formula	symmetry	system	theory	remark	result	experiment
Y4RuZn3	P4/mmm	-	r2SCAN+rVV10	-	N(E) within ~0.2 eV of EF 0.735 states/eV per atom	-
PtTe	R-3m	-	HSE06+D3(BJ)	-	cell volume per atom 21.3 Å³ per atom	volume 22.65 Å³/atom (diffraction)
ordered Al1.5In0.5S3	Cm	(001) in-plane biaxial strain of +3%	r2SCAN	-	longest Al bond length in the first coordination shell 2.350 Å; strain perpendicular to the (001) plane -1.297 %	-
MoWIrNi	Fmmm	-	optPBE-vdW	-	E_f -0.14 eV/atom	-
CsNaTiO3	Cmcm	-	LDA	doubtful: it includes the strain energy of another functional's geometry	E_f -2.74 eV/atom	-
KCaSb	P4/nmm	-	rVV10	-	Debye temperature from elastic constants 177.2 K	-
tetragonal potassium niobate	-	-2% uniaxial deformation along [001]	SevenNet-l3i5 (machine-learned potential)	without LO-TO splitting	top zone-centre optical mode 588 cm^-1	unstrained KNbO3 (orthorhombic perovskite, Amm2): highest zone-centre phonon 601 cm⁻¹ (ceramic, Raman)
Be4ZrTi	Immm	-	r2SCAN	-	lowest Γ-point phonon frequency excluding acoustic modes (imaginary reported as negative) 87.83 cm^-1	-
Ti3Sn2S5Se5	P3m1	external pressure of 4 GPa	r2SCAN+D3(BJ)	without LO-TO splitting	top zone-centre optical mode 373 cm^-1	-
NaLiH2S2	C2	-	PBEsol	-	me* 0.44 m₀	-
Y2RuSi	P4/mmm	-	HSE06	-	K0 98 GPa	-
Mg2BeP2	P3m1	-	r2SCAN	-	E_f -0.60 eV/atom	-